Computed values

We ran PBE+D3(BJ) on Re2Se3Te [P-3m1] and found that its K_0 is 42 GPa.

We ran rev-vdW-DF2 on PdSb2S6 [C2/m] and found that its a-axis lattice constant is 10.56 Å, its unit-cell parameter b is 3.825 Å, its lattice constant c is 9.892 Å, its density ρ is 4.635 g/cm^3, its ⟨d_NN⟩ is 2.389 Å and its lattice angle β of the conventional cell is 103.5 degrees.

We ran GW (G0W0 from PBE) on ScInGaN3 [P3m1] and found that its calculated band gap is 1.34 eV.

We ran DFT (PBEsol) on diamond (C) and found that its calculated minimum vertical band gap is 5.562 eV. In experiments on it, the smallest direct gap is 7.3 eV (diamond).

When a 2D sheet of InSe (uniaxial Δa/a_0 = +4% at fixed transverse dimensions, with a the shortest lattice vector) is calculated with DFT (PBE), the hole conductivity effective mass (directional harmonic mean) is 0.716 m0, the strain energy is 7.447 meV per atom and the 2D uniaxial stress σ (positive in tension) is 0.977 N/m.

We ran LAK on TaNb7N8 [Fmm2] and found that its calculated band gap is 0.00 eV.

We ran PET-OMat-S (machine-learned potential) on Na2CoSnO4 [C2/m] (+1% (001) biaxial strain) and found that its V/N is 12.0 A^3/atom.

We ran PET-MAD-S 1.6+D3(BJ) (machine-learned potential) on Hg4SeTe3 [R3m] and found that its E_form is -0.19 eV atom⁻¹.

When GaAlO3 [R3m] is calculated with PBE+D4, the V/N is 9.8 A^3/atom.

When CaSrTi2O6 [P4mm] is calculated with DFT (PBEsol) (remark: doubtful), the electron effective mass is 0.58 m0.

When a sheet of CdTeMoO6 is calculated with BLYP, the electron affinity is 4.55 eV.

When B1 CaSe (uniaxially strained by +1.2% along [111]) is calculated with DFT (PBEsol) (remark: without LO-TO splitting), the ω_max(Γ) is 181 cm^-1. Experimentally, unstrained CaSe (Fm-3m) has a highest zone-centre phonon of 168 cm⁻¹ (single crystal, infrared reflection).

When NaNi3O2F6 [P2_1/c] is calculated with PBE+U, the E_form is -1.84 eV atom⁻¹.

When SnSi3C4 [P-43m] is calculated with DFT-LDA, the electron effective mass is 0.47 m0.

When NbZr3O8 [I4/mmm] (at 4.5 GPa) is calculated with r2SCAN meta-GGA, the electronic density of states near the Fermi level (within about 0.4 eV) is 0.335 states/eV per atom.

When SnGeO2Te2 [Cmmm] is calculated with SevenNet-0 (machine-learned potential) (remark: without LO-TO splitting), the ω_max(Γ) is 542 cm^-1.